Simulation summary

* LiNiC2O6 [R-3]: HSEsol net magnetization 0.10 μB/atom
* NbTa₂Fe₃ [No. 123]: r2SCAN+SOC net magnetization 0.52 μB/atom
* Fe6TlSn [P4/mmm], spins alternating (100) planes: r²SCAN net magnetization 0.00 μB/atom
* Mn₃Co₃Ni₂ [No. 71], biaxial ε_∥ = +1%, (100) plane: HSE12s net magnetization 2.24 μB/atom
* Al₂VCr₂N₅ [No. 160], constrained to the Hf₂VCr₂N₅ lattice: GGA-PBEsol (remark: doubtful) net magnetization 0.40 μB/atom
* UPt [No. 63], biaxial ε_∥ = +2.4%, (001) plane: DFT-LDA (remark: doubtful: a label or description may not fit the structure that was computed) net magnetization 0.25 μB/atom [experiment: unstrained UPt (CrB type, Cmcm): saturation moment per atom 0.113 μB]
* FeCo₇ [No. 47]: GGA-PBEsol net magnetization 1.72 μB/atom
* NdScSb [No. 139]: HSE net magnetization 1.62 μB/atom
* YFe₂ [No. 227]: HISS net magnetization 1.20 μB/atom [experiment: net moment 0.967 μB/atom (at 4.2 K)]
* Sr2CuMnO3Se [P4/nmm]: SOGGA net magnetization 0.50 μB/atom
* TaNi₇ [No. 12]: GGA-PBEsol net magnetization 0.04 μB/atom
* ErTi₂Ga₄ [No. 139]: GGA-PBEsol net magnetization 0.37 μB/atom [experiment: saturation moment per atom 1.286 μB (magnetisation)]
* K2MnGeF6 [R-3], -2% biaxial strain in the (0001) plane: PBEsol+U+SOC net magnetization 0.50 μB/atom
* infinite-layer CaFeO₂ [No. 123]: rMS-RPBEl net magnetization 0.87 μB/atom
* FeTi₂Si₂ [No. 127]: r²SCAN net magnetization 0.38 μB/atom
* Cu₅Fe [No. 65]: HSE12s net magnetization 0.60 μB/atom
* Co₅Ge₂Si₃ [No. 10]: r2SCAN+rVV10 net magnetization 0.37 μB/atom
* ZrTiV2Pd12 [I4/mmm]: r2SCAN-L net magnetization 0.18 μB/atom
* CrV2Te4 [C2/m]: AM05 net magnetization 0.49 μB/atom
* Fe₆GaCd [No. 123]: r²SCAN net magnetization 1.92 μB/atom
* MnAuSe4 [P2/m], spins up-up-down: TM net magnetization 0.12 μB/atom
* Mn₄HgGaC₂ [No. 187], ferromagnetic order: WC net magnetization 0.97 μB/atom
* CuFeBr₂I₂ [No. 1], biaxial ε_∥ = -2%, (010) plane: HSE net magnetization 0.00 μB/atom
* CoNiSn [F-43m]: GGA-PBEsol (remark: not the ground state) net magnetization 0.49 μB/atom
* Eu₂PBr [No. 166], uniaxial strain ∥ [11-20]: -1%: GGA-PBEsol net magnetization 3.47 μB/atom
* Fe₂PtAl₃ [No. 123], uniaxial strain ∥ [100]: -1%: GGA-PBEsol net magnetization 0.08 μB/atom
* Dy₄SiSe₃ [No. 139]: GGA-PBEsol (remark: doubtful: the run may have ended in a false, metastable or unconverged electronic or spin state) net magnetization 2.31 μB/atom
* Ca2NiO4 [I4/mmm], spins alternating (001) planes: r²SCAN net magnetization 0.00 μB/atom
* NdSCl [No. 129]: revM06 net magnetization 1.00 μB/atom
* ZrCo₅ [No. 191]: HSE net magnetization 1.32 μB/atom
* MnCu₅P [No. 123]: GGA-PBEsol net magnetization 0.62 μB/atom
* Fe2VCSn [P4/mmm]: DFT-LDA (remark: not the ground state) net magnetization 0.78 μB/atom